First-principles data

Q: What does r2SCAN+U give for O6SrW2 in C2/m?
A: The shear modulus is 40 GPa and the Young's modulus is 105 GPa.

Task: estimate the DFT (r2SCAN) result for Ag5GeO4 in P2_1/c.
Answer: formation energy -0.65 eV/atom

Task: estimate the DFT (r2SCAN) result for ordered W0.375Mo0.625 in Pmm2.
Answer: shear modulus 139 GPa and Young's modulus 360 GPa

Q: What does DFT (r2SCAN) give for AlTi5Zn2 in P4/mmm?
A: The volume is 16.2 Å³/atom.

Q: What does DFT (r2SCAN) give for the (100) surface of Ca3InO in Pm-3m (remark: on the Ca2O side of (100), next to Ca)?
A: The barrier to splitting gaseous H2 in r2SCAN is 0.302 eV and the transition-state energy for splitting H2 in r2SCAN is 0.30 eV.

Task: estimate the r2SCAN, harmonic result for N3Sc2Ti in C2/m (element: Ti).
Answer: lowest optical phonon at Γ (negative if imaginary) by r2SCAN 209 cm⁻¹, highest phonon at Γ without the LO shift by r2SCAN 650 cm⁻¹, lowest phonon among the waves that double the cell (negative if imaginary) by r2SCAN 149 cm⁻¹, most imaginary phonon (negative, or 0 if there is none) by r2SCAN 0 cm⁻¹, top of the phonon spectrum by r2SCAN 651 cm⁻¹ and mean phonon frequency by r2SCAN 393 cm⁻¹

Task: estimate the RPBE result for Al12La2Pt7 in P-6 (remark: +2.54 eV on another face).
Answer: adsorption energy of C less that of CH3 by RPBE 1.91 eV

Q: What does DFT (r2SCAN) give for Li2TmPd2 in I4/mmm (remark: 4f moments left out)?
A: The net magnetic moment is 0.00 μB/atom.

Q: What does hybrid DFT (HSE06) give for O54RuZr26 in Fm-3m?
A: The computed band gap is 4.03 eV.

Task: estimate the DFT (r2SCAN) result for the (001) surface of In5La in Immm.
Answer: work function 3.96 eV

In experiments on Ga3Ti (I4/mmm), the volume is 15.75 Å³/atom (diffraction).
Q: What does DFT (r2SCAN) give for D022-Ga3Ti in I4/mmm (spin polarization neglected)?
A: The volume is 15.4 Å³/atom.

Task: estimate the DFT (r2SCAN) result for CoDy3Ge3 in C2/m.
Answer: elongation of the equilibrium shape 1.14, flatness of the equilibrium shape 1.137, share of the equilibrium shape on its main form of face 26 %, mean surface energy of the equilibrium shape 1.24 J/m², formation energy of a 5 nm particle -0.641 eV per atom and sphericity of the equilibrium shape 0.92

Task: estimate the a fit to the RPA's screening (on r2SCAN's bands) result for NaSi in C2/c.
Answer: inverse range of the screening 1.06 Å⁻¹

Q: What does BEEF-vdW, on RPBE's structures give for the (111) surface of CNTa4 in C2/m?
A: The adsorption energy of O by BEEF-vdW is -2.77 eV.

Task: estimate the DFT (r2SCAN) result for the (0001) surface of Ca3Ag2Al7 in R-3m.
Answer: work function 2.93 eV

Q: What does DFT (PBEsol) give for Hf2TiN3 in I4/mmm?
A: The bulk modulus is 280 GPa.

Task: estimate the r2SCAN+rVV10 result for 2H-AlAuO2 in P6_3/mmc.
Answer: volume 11.0 Å³/atom

Task: estimate the the study of a defect (r2SCAN+rVV10, against HSE06's band edges) result for the point defect N_O in anti-K2NiF4-type Bi2Ca4O.
Answer: defect's formation energy in mid-gap, under the growth that favours it -0.38 eV and defect's formation energy in mid-gap on its cheapest site, under the growth that favours it -0.38 eV

Q: What does DFT (r2SCAN) give for ordered Cs0.25Na0.75Li3GeO4 in I4/m?
A: The net magnetic moment is 0.00 μB/atom.

Q: What does DFT (r2SCAN) give for IrMoO6 in P2_1/c?
A: The largest atomic moment is 0.56 μB, the magnetisation is 0.00 T, the size of the spin polarisation at Fermi level is 0.00 % and the lead of parallel spins over the best other order is -61 meV per magnetic atom.

Task: estimate the the study of doping limits (r2SCAN, against HSE06's band edges) result for Ag2SeSiTe2 in Cmc2_1.
Answer: n-type doping limit below the conduction-band bottom 0.58 eV and p-type doping limit above the valence-band top -0.10 eV

Q: What does DFT (r2SCAN) give for C2WY in Pnma?
A: The shear modulus is 122 GPa and the Young's modulus is 309 GPa.

Q: What does hybrid DFT (HSE06) give for NiO18V11 in P1?
A: The volume is 10.0 Å³/atom.

Q: What does DFT (PBEsol) give for Mo2GaC MAX phase in P63/mmc?
A: The bulk modulus is 208 GPa.

Q: What does r2SCAN+rVV10 give for MnNi2Te3 in P2_1/m?
A: The exfoliation energy is 26.0 meV/Å² and the exfoliation energy without the dispersion term is 7.7 meV/Å².

Task: estimate the r2SCAN+rVV10 result for the (10-11) surface of AsBi2S in R-3m.
Answer: surface energy 0.28 J/m2

Q: What does DFT (r2SCAN) give for HfTa2 in P63/mmc?
A: The net magnetic moment is 0.00 μB/atom.

Q: What does r2SCANh give for Bi17GaIn6O36 in P1 (spin polarization neglected)?
A: The computed least direct gap is 3.11 eV and the density is 8.33 g/cm³.

Q: What does DFT (r2SCAN) give for the (331) surface of Co2CrAl in Fm-3m?
A: The work function is 4.29 eV.

Q: What does RPBE give for HfNTi3 in C2/m (slab: large) (remark: −1.22 eV and −0.95 eV on other faces)?
A: The adsorption energy of H by RPBE is -1.237 eV.

Q: What does the study of doping limits (r2SCAN, against HSE06's band edges) give for zinc-blende boron phosphide in F-43m?
A: The n-type doping limit below the conduction-band bottom is -1.01 eV and the p-type doping limit above the valence-band top is -0.94 eV.

Task: estimate the r2SCANh result for As2NiRb2 in Cmcm.
Answer: computed least direct gap 1.28 eV, computed band gap with spin-orbit coupling 1.25 eV, density 4.35 g/cm³ and energy above competing phases -61 meV/atom